Computed values

Cr₄CN₃ in Pm3̄m, P = 7.5 GPa
functional: r2SCAN
remark: doubtful
volume: 8.8 Å³ per atom

LiCO₂ in P2₁/c
functional: LDA
mean electron effective mass: 2.18 electron masses

ZrTiO₄ in P4̄m2, P = 10 GPa
functional: rigid-ion Morse (force field)
lowest optical phonon at the zone centre (negative if imaginary): -163.5 cm⁻¹

FeB-type HfSi in Pnma, [001]–[010] shear strain: +1.5%
functional: PBEsol
mean distance to the nearest neighbour: 2.561 Å
shortest distance from Si to its first shell of neighbours: 2.437 Å
longest distance from Si to its first shell of neighbours: 2.872 Å

MgZnPI in P3m1, P = 8 GPa
functional: PBEsol
remark: doubtful
mean electronic relative permittivity: 7.791
long-wavelength refractive index (mean over directions): 2.791

GeTi₃O₈ in P312, uniaxially strained by -1.5% along [0001]
functional: GFN1-xTB (tight binding)
hole mass (harmonic mean over directions): 2.301 m_e
energy relative to the unstrained cell: 1.107 meV/atom
uniaxial stress, positive in tension: -1.138 GPa

NdC₃O₆H₃ in R3m
functional: r2SCAN
spin polarisation near the Fermi level: 100 %
largest spin moment on one atom: 2.688 μB

GeSiO₄ in P6₃, P = 3 GPa
functional: r2SCAN
hole mass (harmonic mean over directions): 2.041 m_e

Zn₄S₃Se in P3m1, P = 4.5 GPa
functional: Stillinger-Weber (force field)
lowest optical phonon at the zone centre (negative if imaginary): 67.75 cm⁻¹

NiSi₂ in Fm3̄m
functional: RPBE
volume: 13.8 Å³ per atom
observed: volume = 13.17 Å³/atom (diffraction)

chalcopyrite CuGaSe₂, +1.6% biaxial strain in (001), no Poisson relaxation
functional: LDA
energy relative to the unstrained cell: 5.375 meV/atom
mean in-plane stress, positive in tension: 2.447 GPa

BaCa2Bi2 in P-3m1
functional: HSE06@PBE
calculated smallest direct gap: 1.914 eV

In₃AlSb₄ in Cm, Cm-ordered, unlike-pair fraction 42%
functional: PET-OMAD-S (machine-learned potential)
formation energy: -0.08 eV per atom

Pd₂IrNiGe₂ in P6̄m2
functional: PET-OMat-S (machine-learned potential)
elastic constant C44: 33.19 GPa

TiMoSi₄ in P2/c
functional: MACE-MPA-0 (machine-learned potential)
formation energy: -0.50 eV per atom

w-BN in P6₃mc
functional: PBE0
calculated smallest direct gap: 10.72 eV
observed: BN (hexagonal layered, P63/mmc): smallest direct gap = 6.36 eV (film, 300 K, photocurrent excitation spectroscopy)

Ga2ScAlO6 in P1, +1% biaxial strain in the (100) plane
functional: PBEsol
mean electron effective mass: 0.34 electron masses

K₂TaNbO₆ in P4/mmm, uniaxially strained by -2.4% along [001]
functional: PBE
volume: 12.8 Å³ per atom

InBr₃ in R3̄c
functional: PBE+D3(BJ)
mean electron effective mass: 0.31 electron masses

3R-MoSSe in R3m
functional: GFN1-xTB (tight binding)
remark: doubtful: it relaxed to a cell whose proportions differ from the given one's by over 8%
lowest optical phonon at the zone centre (negative if imaginary): 168.3 cm⁻¹

SrScFe2O5 in Pmma
functional: r2SCAN
net magnetic moment: 0.08 μB per atom

In₃BN₄ in P3m1
functional: SevenNet-0 (machine-learned potential)
lowest optical phonon at the zone centre (negative if imaginary): -177.1 cm⁻¹

TiNbN₂ in C2/m
functional: PET-MAD-S 1.6 (machine-learned potential)
lowest optical phonon at the zone centre (negative if imaginary): 122.3 cm⁻¹

Fe₂MnNi in P4/mmm
functional: MACE-MPA-0 (machine-learned potential)
shear modulus (Hill average): 93.52 GPa
Young's modulus (Hill average): 234.2 GPa
elastic constant C11: 306.8 GPa
elastic constant C12: 41.20 GPa
elastic constant C13: 115.4 GPa
elastic constant C33: 263.5 GPa